Simulation summary

PBE+D3(BJ) predicts that a neutral Al vacancy (site 2 of 2) in AlF3 [Cmcm] (24-atom cell) has a net spin magnetization integrated over the cell of 3 μ_B and a maximum site-projected spin moment of 0.500 μ_B.
As measured, CuCrS2 (R3m) has an ordered moment of 2.37 μB (for Cr, by neutron diffraction). r2SCAN predicts that CuCrS2 [R3m] has a maximum site-projected spin moment of 2.779 μ_B.
PBE+D4 gives InGa2P2As [Imm2] a conduction-band effective mass of 0.04 m_0.
PBEsol gives the (110) ordered Mg0.5Cd0.25Zn0.25O surface [P4mm] (slab thickness = 6.6 Å) an ionization potential (IP) of 4.9 eV.
PBEsol predicts that the (100) C54-TiSi2 surface (slab thickness = 6.0 Å) has an average nearest-neighbor distance of 2.477 Å, a slab thickness d between the centres of the outermost atoms of 4.686 Å and a closest atom–atom distance of 2.443 Å.
AM05 predicts that neutral interstitial H in TiTaMo2Si8 [C222] (24 atoms per supercell) has an electronic density of states near the Fermi level (within about 0.4 eV) of 0.368 states/eV per atom.
HSE06@PBE gives the (010) CaCdS2O8 surface [Amm2] (slab thickness = 6.9 Å) an electron affinity (EA) of 3.2 eV.
PBEsol predicts that Ru2Ni2Cu [C2/m] has a length of lattice vector a of 8.569 Å, a b-axis lattice constant of 2.581 Å, a lattice constant c of 6.247 Å, a D_calc of 10.70 g/cm^3, an average nearest-neighbor distance of 2.489 Å and a cell angle beta (conventional cell) of 120.6 degrees.
PBEsol gives the (11-20) ordered In0.2Ga0.8Sb surface [R3m] (slab thickness = 6.6 Å) (remark: doubtful: the k-points may have missed a band edge, or a crossing of bands) an electron work function of 4.6 eV.
PBEsol predicts that PtCd2Zn [P4/mmm] has an electronic density of states near the Fermi level (within about 0.4 eV) of 0.348 states/eV per atom.
PBEsol+D3 predicts that TlGaSeTe [R3m] has a V/N of 29 Å^3/atom.
HSE06@PBE gives the (100) Ga3PAs2 surface [Imm2] (slab thickness = 3.9 Å) an electron affinity (EA) of 3.4 eV.